Relaxed structures from a DFT study of γ-InSe (R3m) with N on 3.12% of the Se sites (5.3×10²⁰ cm⁻³); bulk layered crystal, periodic array of neutral dopants, site beside 3 In (in its layer's upper half, along z), at the undoped r2SCAN+rVV10 lattice

They can include metastable forms, forms that only their symmetry keeps from distorting, and reference structures, such as a clean host or a free molecule. Many lattices were held, and may come from another functional.

A doped cell (32 In, 1 N and 31 Se atoms, net moment 0.9 μB), relaxed in r2SCAN+rVV10 on the undoped crystal's lattice:
64
Lattice="-8.0384 4.641 8.4174 -8.0384 -4.641 -8.4174 0 -9.2819 8.4174" pbc="T T T"
In -8.043 -4.643 -5.655
Se -7.962 -11.6 -1.277
Se -5.992 -8.189 -1.277
Se -10.043 -8.124 -1.298
Se -12.058 -4.636 -1.298
Se -8.045 -4.645 -1.281
Se -4.019 -4.642 -1.294
Se -6.03 -1.159 -1.294
Se -2.008 -1.159 -1.294
Se -14.027 -1.095 -1.277
Se -10.088 -1.095 -1.277
In -10.008 -10.446 -0.033
In -8.015 -6.995 -0.033
In -6.03 -3.482 -0.026
In -14.05 -3.444 -0.033
In -10.065 -3.444 -0.033
In -6.014 -10.45 2.741
In -12.058 0.017 2.741
In -10.044 -10.439 2.759
In -12.058 -6.961 2.75
In -8.039 -6.967 2.759
In -4.019 -6.956 2.762
In -14.062 -3.479 2.759
In -10.053 -3.479 2.759
In -6.025 -3.479 2.761
In -2.013 -3.479 2.761
In -8.034 -0.002 2.762
In -4.019 -0.004 2.761
Se -8.034 -11.599 4.023
Se -10.057 -8.117 4.034
Se -6.029 -8.127 4.023
Se -12.058 -4.651 4.034
Se -8.04 -4.642 4.02
Se -4.019 -4.639 4.036
Se -14.062 -1.158 4.023
Se -10.053 -1.158 4.023
Se -6.027 -1.161 4.036
Se -2.011 -1.161 4.036
Se -8.115 -6.959 7.141
Se -4.019 -6.954 7.137
Se -10.084 -3.548 7.141
Se -6.033 -3.483 7.119
Se -8.032 -0.004 7.137
N -12.058 -6.961 7.798
In -12.058 -9.03 8.342
In -13.849 -5.927 8.342
In -10.266 -5.927 8.342
In -8.04 -9.281 8.391
In -4.019 -9.28 8.391
In -6.069 -5.805 8.384
In -8.061 -2.354 8.384
In -12.058 -2.322 8.391
In -4.019 -2.32 8.382
In -10.046 1.159 8.391
In -10.062 -5.81 11.158
In -6.033 -5.798 11.176
In -8.038 -2.326 11.176
Se -8.043 -6.958 12.441
Se -4.019 -6.959 12.438
Se -10.048 -3.486 12.441
Se -8.036 -0.001 12.438
Se -12.058 -6.961 12.467
Se -6.02 -3.476 12.452
In -8.037 -4.64 16.809

A doped cell (32 In, 1 N and 31 Se atoms, net moment 1 μB), relaxed in r2SCAN+rVV10 on the undoped crystal's lattice:
64
Lattice="-8.0384 4.641 8.4174 -8.0384 -4.641 -8.4174 0 -9.2819 8.4174" pbc="T T T"
In -8.038 -4.641 -5.653
Se -8.02 -11.613 -1.314
Se -10.047 -8.118 -1.286
Se -6.029 -8.116 -1.279
Se -12.054 -4.642 -1.287
Se -8.037 -4.641 -1.279
Se -4.019 -4.641 -1.279
Se -10.042 -1.163 -1.279
Se -6.028 -1.161 -1.28
Se -2.013 -1.163 -1.279
Se -14.067 -1.139 -1.315
In -8.042 -6.961 -0.009
In -10.049 -3.484 -0.009
In -6.029 -3.481 -0.012
In -14.068 -3.476 2.749
In -10.045 -10.445 2.75
In -6.03 -10.444 2.763
In -12.272 -7.084 2.8
In -8.079 -6.967 2.779
In -3.98 -6.966 2.779
In -10.072 -3.512 2.78
In -6.031 -3.481 2.778
In -1.989 -3.513 2.779
In -12.059 0.001 2.762
In -8.023 0.037 2.779
In -4.037 0.036 2.778
Se -8.042 -11.601 4.033
Se -10.131 -8.125 4.008
Se -6.029 -8.119 4.023
Se -12.102 -4.709 4.007
Se -8.045 -4.646 4.045
Se -4.016 -4.645 4.045
Se -14.067 -1.163 4.032
Se -10.046 -1.162 4.023
Se -6.03 -1.154 4.045
Se -2.014 -1.162 4.023
Se -12.074 -6.97 7.101
Se -8.035 -6.964 7.131
Se -4.022 -6.963 7.131
Se -10.047 -3.476 7.13
Se -6.028 -3.48 7.086
Se -8.042 -0.001 7.128
In -12.059 -9.28 8.39
In -8.036 -9.278 8.408
In -4.02 -9.278 8.407
In -14.067 -5.804 8.391
In -10.061 -5.808 8.376
In -6.028 -5.78 8.401
In -1.994 -5.81 8.376
In -12.054 -2.321 8.407
In -8.02 -2.329 8.4
In -4.035 -2.329 8.401
In -10.045 1.157 8.407
In -6.029 1.177 8.375
In -10.055 -5.805 11.167
In -6.03 -5.553 11.218
In -7.826 -2.443 11.217
N -6.029 -3.479 11.758
Se -8.002 -6.889 12.424
Se -4.058 -6.89 12.425
Se -9.967 -3.484 12.423
Se -7.996 -0.068 12.423
Se -12.057 -6.961 12.45
In -8.036 -4.639 16.81
